{"formula": "Mg2CdS2Te", "sg": "P3m1", "xc": "MVS", "calculated Eg (direct) [eV]": 1.597}
{"formula": "Ba₂Cu₂ZnO₂S₂", "sg": "I4/mmm", "case": "on the lattice of Sr2Cu2ZnO2S2", "xc": "HSE06 hybrid DFT", "calculated Eg (direct) [eV]": 2.623}
{"formula": "ordered GaTe₀.₅S₀.₅", "sg": "R3m", "case": "-3% uniaxial strain along [1-100], other dimensions held", "xc": "sX-LDA", "calculated Eg (direct) [eV]": 0.894}
{"formula": "InScCl₆", "sg": "C2", "xc": "RS-DDH", "calculated Eg (direct) [eV]": 6.108}
{"formula": "ordered K₀.₅Li₀.₅Sn₂Cl₅", "sg": "I422", "xc": "HSE06@PBE", "calculated Eg (direct) [eV]": 3.746}
{"formula": "ordered Ba₀.₅Ca₀.₅TiO₃", "sg": "Pmm2", "case": "+1.2% biaxial strain in the (100) plane", "xc": "PBE0+SOC", "calculated Eg (direct) [eV]": 4.936}
{"formula": "C₃₀H₁₂O₄", "sg": "P1̄", "case": "at 6 GPa", "measured": "C30H12O4 (P-1): optical gap 2.2 eV (film, UV-vis absorption onset)", "xc": "r2SCAN+D3(BJ)", "calculated Eg (direct) [eV]": 1.301}
{"formula": "NaIn₃P₂Te₂", "sg": "P4̄m2", "xc": "CAM-B3LYP", "calculated Eg (direct) [eV]": 3.883}
{"formula": "Li₃AsSe₄", "sg": "P4̄3m", "xc": "HSE06 hybrid DFT", "calculated Eg (direct) [eV]": 1.244}
{"formula": "HfSiO₄", "sg": "Cmmm", "case": "+2.4% biaxial strain in the (010) plane", "xc": "HSE06 hybrid DFT", "calculated Eg (direct) [eV]": 3.407, "hole effective mass mh* harmonically averaged over directions [m_0]": 1.573, "mean in-plane stress σ∥ (positive = tensile) [GPa]": 17.67}
{"formula": "Ag₂GeS₃", "sg": "Cc", "case": "+3% biaxial strain in the (001) plane", "measured": "unstrained Ag2GeS3 (Cmc21): smallest direct gap 2.13 eV (powder, UV-vis diffuse reflectance)", "xc": "HSE06 hybrid DFT", "calculated Eg (direct) [eV]": 1.429}
{"formula": "NCl", "sg": "P1̄", "xc": "rev-vdW-DF2", "calculated Eg (direct) [eV]": 2.804}
{"formula": "CdZn₅S₆", "sg": "R3", "case": "+1.5% uniaxial strain along [11-20]", "xc": "HSE06 hybrid DFT", "calculated Eg (direct) [eV]": 3.041, "ΔE vs. the undeformed cell [meV atom⁻¹]": 1.094, "uniaxial stress (tension positive) [GPa]": 1.266}
{"formula": "ordered Cd₀.₂₅Zn₀.₇₅S₀.₂₅Se₀.₇₅", "sg": "Cm", "xc": "HSE06 hybrid DFT", "calculated Eg (direct) [eV]": 2.197}
{"formula": "Cl", "sg": "Cmce", "xc": "QSGW", "calculated Eg (direct) [eV]": 6.477}
{"formula": "HfS", "sg": "I4₁md", "xc": "HSE06 hybrid DFT", "remark": "doubtful", "calculated Eg (direct) [eV]": 0.460}